Computed values

compound & symmetry & system & method & result & measured \\
\hline
bcc V & - & - & DFT-LDA & density of states within about 0.2 eV of the Fermi level 1.656 states/eV per atom; mean Fermi velocity 4.251 10⁵ m/s; Drude plasma energy (mean over directions) 8.803 eV; resistivity times mean free path, ρλ (mean over directions) 3.225 10⁻¹⁶ Ω m² & plasma energy = 5.16 eV (Drude fit by eye to infrared optical constants) \\
CdZnO2 & I41/amd & - & WC & density of states within about 0.2 eV of the Fermi level 0.015 states/eV per atom & - \\
MoPt2 & Immm & - & r²SCAN & density of states within about 0.2 eV of the Fermi level 0.594 states/eV per atom; mean Fermi velocity 5.527 10⁵ m/s & - \\
LiPtAl2 & #225 & at the lattice parameters of LiPtGa2 & DFT-LDA & density of states within about 0.2 eV of the Fermi level 0.239 states/eV per atom; mean Fermi velocity 10.03 10⁵ m/s & - \\
AgCu2In & #187 & - & GGA-PBEsol & density of states within about 0.2 eV of the Fermi level 0.338 states/eV per atom; Drude plasma energy (mean over directions) 7.878 eV; Drude plasma energy (in the basal plane) 8.145 eV; Drude plasma energy (along c) 7.313 eV; resistivity times mean free path, ρλ (mean over directions) 9.055 10⁻¹⁶ Ω m²; resistivity times mean free path, ρλ (in the basal plane) 8.535 10⁻¹⁶ Ω m² & - \\
ordered Ta0.5Nb0.5N & #187 & - & vdW-DF-C09 & density of states within about 0.2 eV of the Fermi level 0.076 states/eV per atom & - \\
TiMoC & #160 & - & GGA-PBEsol & density of states within about 0.2 eV of the Fermi level 0.723 states/eV per atom; mean Fermi velocity 2.652 10⁵ m/s; Drude plasma energy (mean over directions) 3.411 eV; Drude plasma energy (in the basal plane) 3.329 eV; Drude plasma energy (along c) 3.571 eV; resistivity times mean free path, ρλ (mean over directions) 13.19 10⁻¹⁶ Ω m² & - \\
Co2ZrSi2 & #139 & - & r²SCAN & density of states within about 0.2 eV of the Fermi level 0.448 states/eV per atom & - \\